First-principles data

Cu8Al7RhO16 in R-3m was studied in B3LYP, where its volume equals 10.4 Å³ per atom.
La3Ru2B2N3 in I4/mmm was studied in r2SCAN meta-GGA, where its volume equals 14.9 Å³ per atom.
Within optB86b-vdW, Y3C2 in P-3m1 is found to have a volume of 20.5 Å³ per atom.
Within r2SCAN meta-GGA, FeGa in P6/mmm is found to have a volume of 14.9 Å³ per atom. Experiment gives FeGa (R-3m) a volume of 13.33 Å³/atom (diffraction).
Co2Ga2Ge in P-3m1 was studied in r2SCAN meta-GGA, where its volume equals 13.3 Å³ per atom.
Within HSE06 hybrid DFT, CaTiO3 in R-3 is found to have a volume of 12.1 Å³ per atom. Experimentally, CaTiO3 (Pnma) has a volume of 11.17 Å³/atom (diffraction).
Zr2TcAu in Fm-3m was studied in r2SCAN meta-GGA, where its volume equals 18.8 Å³ per atom.
Within r2SCAN meta-GGA, Ce2NiGa12 in P4/nbm is found to have a volume of 18.6 Å³ per atom. When Ce2NiGa12 (P4/nbm) is measured, the volume is 18.83 Å³/atom (298 K, diffraction).
Within rev-vdW-DF2, SnH4 in C2/c is found to have a volume of 15.9 Å³ per atom.
NbMo in Cmmm was studied in r2SCAN meta-GGA, where its volume equals 16.7 Å³ per atom.
Ti3Ga3C5 in P63/mmc was studied in r2SCAN meta-GGA, where its volume equals 11.1 Å³ per atom.
Within r2SCAN meta-GGA, Li2Rh3B2 in Pbam is found to have a volume of 11.0 Å³ per atom.
Within HSEsol, NaGaTe2 in I4/mcm is found to have a volume of 27.8 Å³ per atom.
Within r2SCAN meta-GGA, rock-salt LuN is found to have a volume of 13.3 Å³ per atom. When it is measured, the volume is 13.53 Å³/atom (diffraction).
Within r2SCAN meta-GGA, Tc5Co2 in R-3m is found to have a volume of 13.6 Å³ per atom.
Within r2SCAN meta-GGA, Cu2CdSnSe3S in Cm is found to have a volume of 23.7 Å³ per atom.